crystal	space group	case	functional	remark	volume [Å³/atom]	observed
tetragonal CdSiN<sub>2</sub>	I-42d, #122	-	HSE06	-	11.7	-
orthorhombic MgLiVO<sub>4</sub>	Cmcm, #63	-	PET-MAD-S 1.6 (machine-learned potential)	-	10.7	volume 10.80 Å³/atom (293 K, diffraction)
orthorhombic Ca<sub>2</sub>CoNiIn<sub>4</sub>	Amm2, #38	-	MACE-MPA-0 (machine-learned potential)	-	22.0	-
orthorhombic In<sub>4</sub>NSb<sub>3</sub>	Pmm2, #25	-	PET-OMat-S (machine-learned potential)	-	30.2	-
FeIr7	Fm-3m	-	PBEsol	not the ground state	13.8	-
triclinic BeCu<sub>2</sub>GeTe<sub>3</sub>Se	P1, #1	-	PBEsol	-	23.6	-
orthorhombic Al<sub>2</sub>Ru	Pmmm, #47	-	HSE12s	-	13.7	-
monoclinic In<sub>3</sub>GaAlP<sub>5</sub>	Cm, #8	under 4 GPa pressure	GFN1-xTB (tight binding)	-	23.1	-
AgCNS	R3m	-	MACE-MPA-0 (machine-learned potential)	-	23.4	AgCNS (C2/c): volume 17.71 Å³/atom (diffraction)
AuAlS2	I-42d	-	PET-MAD-S 1.6+D3(BJ) (machine-learned potential)	-	20.5	-
tetragonal Li<sub>2</sub>CdSnTe<sub>4</sub>	I-42m, #121	-	PBEsol	-	31.9	-
rhombohedral La<sub>3</sub>ScO<sub>6</sub>	R-3, #148	-	r2SCAN	-	16.5	-
cubic Cs<sub>2</sub>Pb<sub>2</sub>O<sub>3</sub>	I2<sub>1</sub>3, #199	-	r2SCAN	-	27.1	-
hexagonal CrSe	P6<sub>3</sub>/mmc, #194	-	MACE-MPA-0 (machine-learned potential)	not the ground state	19.1	volume 17.97 Å³/atom (diffraction)
monoclinic SnTeS<sub>4</sub>	C2/m, #12	-	PET-OMAD-S+D3(BJ) (machine-learned potential)	-	21.6	-
diamond (C)	-	-	GFN1-xTB (tight binding)	-	5.6	volume 5.67 Å³/atom (323 K, diffraction)